Computed values

With r2SCAN, we obtain for B33 CuZr (-1.5% biaxial strain in the (100) plane) a mean atomic volume of 17.2 Å³/atom.

With r2SCAN+rVV10, we obtain for indium iron fluoride (In₂FeF₄) (I4/mmm, no. 139) a density of states N(E) averaged over approximately E_F ± 0.2 eV of 0.565 states/eV per atom, a near-E_F spin polarization of -92.65 % and a largest local magnetic moment (spin contribution) of 3.481 μB.

Calculations on a sheet of BiSbSeTe2 with PW91 yield a theoretical min. direct gap of 1.021 eV.

With MACE-MPA-0 (machine-learned potential), we obtain for ordered Sn₀.₅Ge₀.₅O₂ (P321, no. 150) a mean atomic volume of 21.2 Å³/atom.

Calculations on ordered AlP₀.₂As₀.₈ (R3m, no. 160) (+1% biaxial strain in the (0001) plane, other dimensions held) with vdW-DF-cx yield a hole eff. mass (directional harmonic avg.) of 0.253 mₑ, a strain-induced change in total energy of 2.584 meV per atom and an average in-plane stress (σ_xx + σ_yy)/2 (tensile > 0) of 1.754 GPa.

Calculations on ordered PbZr₀.₅Ti₀.₅O₃ (Pmm2, no. 25) (+2.4% biaxial strain in the (010) plane) with r2SCAN+rVV10 (remark: doubtful) yield an electron band mass of 0.54 mₑ.

Calculations on SnSb₂Te₄ (I4̄m2, no. 119) (-1% uniaxial strain along [001]) with PET-OMAD-S (machine-learned potential) yield a strain-induced change in total energy of 1.026 meV per atom and a uniaxial stress (+ tensile, − compressive) of -1.040 GPa.

Calculations on Ag₄AsF (R3̄m, no. 166) (at 2.5 GPa) with PW91 yield a theoretical bandgap energy of 0.00 eV.

Calculations on a free-standing 2D crystal of ordered WSe₀.₅Te₁.₅ with PBE (remark: doubtful) yield an electron affinity (EA) of 3.46 eV.

Calculations on cubic Laves phase Au₂Na (-0.75% uniaxial strain along [110]) with PET-OMAD-S (machine-learned potential) yield a mean atomic volume of 19.7 Å³/atom. Measurements on unstrained Au2Na (Fd-3m) find a volume of 20.16 Å³/atom (diffraction).

With PBE0@PBE, we obtain for a free-standing 2D crystal of Zr₂PtS₃Se₃ a theoretical min. direct gap of 2.351 eV.

Calculations on LuF₃ (lutetium fluoride) (P3̄c1, no. 165) with PBEsol (remark: doubtful) yield a hole eff. mass (directional harmonic avg.) of 2.829 mₑ.